DFT results

We ran DFT (LDA) on Heusler LiPd2Ge and found that its average volume per atom is 13.1 Å^3/atom.
When the barium magnesium arsenide BaMg2As2 (C2/m, monoclinic) is calculated with optB88-vdW, the average volume per atom is 27.8 Å^3/atom.
In experiments on Pt3Pb (Pm-3m), the volume is 16.71 Å³/atom (diffraction). When L12 Pt3Pb (Pm-3m) is calculated with vdW-DF, the average volume per atom is 18.9 Å^3/atom.
When LaCuO2 (R-3m) is measured, the volume is 18.10 Å³/atom (diffraction). When delafossite LaCuO2 (R-3m, rhombohedral) is calculated with PBE+U, the average volume per atom is 18.6 Å^3/atom.
We ran DFT-r2SCAN on intermetallic WMoCuAl5 (P4/mmm, tetragonal) and found that its average volume per atom is 14.5 Å^3/atom.
We ran DFT-PBE on rock-salt calcium monoselenide (Fm-3m, cubic) and found that its average volume per atom is 26.5 Å^3/atom.
When K2S (Fm-3m) is measured, the volume is 33.65 Å³/atom (diffraction). When K2S (Fm-3m) is calculated with DFT (LDA), the average volume per atom is 30.7 Å^3/atom.
We ran PET-OMat-S (machine-learned potential) on LiCdPS4 (I-4, tetragonal) and found that its average volume per atom is 24.3 Å^3/atom.
We ran DFT-r2SCAN on the titanium zirconium carbide Ti2ZrC3 (P-3m1, trigonal) and found that its average volume per atom is 11.1 Å^3/atom.
When ordered Mo0.5W0.5C (Pmc21, orthorhombic) (superlattice with 2/2 periodicity) is calculated with DFT-r2SCAN, the average volume per atom is 10.4 Å^3/atom.
Measurements on KMgF3 (Pm-3m) at ambient pressure find a volume of 12.70 Å³/atom (diffraction). We ran PET-OMat-S (machine-learned potential) on cubic perovskite potassium trifluoromagnesate (at 6 GPa) and found that its average volume per atom is 12.3 Å^3/atom.
We ran DFT-PBEsol on the tin silicide SnSi5 (I-4m2, tetragonal) (-3% biaxial strain parallel to (001)) and found that its average volume per atom is 21.4 Å^3/atom.